Compound & Space group & Theory & Formation energy [eV/atom] & experimental value \\
\hline
BaPb$_{2}$F$_{6}$ & P-31m & r2SCAN & -2.97 & - \\
Lu$_{4}$SnCN$_{2}$ & P3m1 & r2SCAN & -1.33 & - \\
Na$_{2}$AgAs & Cmcm & r2SCAN & -0.47 & - \\
NaLiBaZn & P4mm & r2SCAN & -0.02 & - \\
RbCdIn$_{6}$ & P4/mmm & r2SCAN+rVV10 & -0.16 & - \\
LuCdIn$_{2}$ & P4/mmm & r2SCAN & -0.40 & - \\
Cd2SnSiAs4 & I-4 & r2SCAN+rVV10 & -0.18 & - \\
CaTc4P2 & Cmmm & r2SCAN & -0.66 & - \\
Li$_{5}$(O$_{2}$)F$_{3}$ & R3m & r2SCAN & -2.48 & - \\
ThGa$_{2}$ & I4$_{1}$/amd & r2SCAN & -0.74 & formation enthalpy -165.3 kJ/mol (298.15 K, high-temperature gallium solution calorimetry) \\
CaPtH6 & F-43m, cubic & r2SCAN & -0.48 & - \\
Co$_{2}$Al$_{2}$Ge & P-3m1 & r2SCAN & -0.31 & - \\
HBO$_{2}$ & P2$_{1}$ & PBEsol & -1.96 & HBO2 (phase not stated): formation enthalpy -191.87 kcal/mol (298 K) \\
B$_{2}$CN & P-4m2 & r2SCAN & -0.41 & - \\
NO$_{3}$Br & P2$_{1}$/m & r2SCAN+D4 & -0.05 & - \\
CuTh2Te6 & Pm & r2SCAN+rVV10 & -0.99 & - \\
ScMgPdAl & F-43m & PBEsol & -0.58 & - \\
YPo & Fm-3m & r2SCAN & -1.12 & - \\
MoRu & Pmma & r2SCAN & 0.08 & - \\
Li$_{3}$In$_{4}$Ge$_{4}$ & P-43m & r2SCAN & -0.25 & - \\
ScBi & P6$_{3}$/mmc & r2SCAN+rVV10 & -0.86 & - \\
RbGeH$_{3}$ & R3m & r2SCAN & -0.16 & - \\
ThPt & Pm-3m & r2SCAN & -1.02 & - \\
CaInSeBr$_{3}$ & P3m1 & r2SCAN+rVV10 & -1.54 & - \\